compound & space group & experimental value & theory & B$_{0}$ [GPa] \\
\hline
Au$_{3}$CaSc$_{2}$ & P4/mmm, tetragonal & - & DFT-r2SCAN & 89 \\
Hf$_{6}$NiTe$_{2}$ & P$\bar{6}$2m, hexagonal & - & DFT-r2SCAN & 132 \\
Sb$_{3}$Se$_{3}$Te & I$\bar{4}$3m, cubic & - & r2SCAN+rVV10 & 31 \\
BaBi$_{2}$Cs & Pmmm, orthorhombic & - & DFT-r2SCAN & 16 \\
In$_{2}$Rh$_{6}$Si & Fm$\bar{3}$m, cubic & - & DFT-r2SCAN & 191 \\
Fe$_{5}$Ge$_{2}$ & C2/m, monoclinic & - & DFT-r2SCAN & 144 \\
NbP & I4$_{1}$md, tetragonal & bulk modulus = 207 GPa (synchrotron XRD in a diamond anvil cell) & DFT-r2SCAN & 195 \\
BNa$_{3}$P$_{2}$ & P2$_{1}$/c, monoclinic & - & DFT-r2SCAN & 26 \\
B$_{2}$Co$_{3}$Y & P6/mmm, hexagonal & - & DFT-r2SCAN & 206 \\
NSiY$_{3}$ & P4/mbm, tetragonal & - & DFT-PBEsol & 101 \\
Zr10RhSb5 & I422 & - & DFT-r2SCAN & 123 \\
AlLu$_{3}$O$_{6}$ & R$\bar{3}$, rhombohedral & - & DFT-r2SCAN & 177 \\
Mg$_{6}$O$_{8}$V & Fm$\bar{3}$m, cubic & - & r2SCAN+U & 150 \\
CuSiY & P6$_{3}$/mmc, hexagonal & - & DFT-r2SCAN & 101 \\
MgN$_{4}$Ta$_{2}$ & Cmcm, orthorhombic & - & DFT-r2SCAN & 218 \\
Zr3Mn4Ge4 & Immm & - & DFT-r2SCAN & 110 \\
In$_{4}$Mg$_{4}$Nd$_{3}$ & Immm, orthorhombic & - & r2SCAN+rVV10 & 55 \\
Ti5Sn3 & P63/mcm & - & r2SCAN+rVV10 & 118 \\
Ta3AlC & Cmcm & - & DFT-r2SCAN & 220 \\
HgCrO4 & Cmcm & - & DFT-r2SCAN & 49 \\
scheelite-type O$_{4}$ScV & - & O4ScV (zircon, I41/amd): bulk modulus = 178 GPa (300 K, high-pressure powder XRD) & DFT-r2SCAN & 174 \\
B$_{4}$CoMn$_{3}$ & Pm, monoclinic & - & DFT-r2SCAN & 260 \\
PdSnAs & P21/c & - & r2SCAN+rVV10 & 102 \\
In$_{4}$K & I4/mmm, tetragonal & - & r2SCAN+rVV10 & 35 \\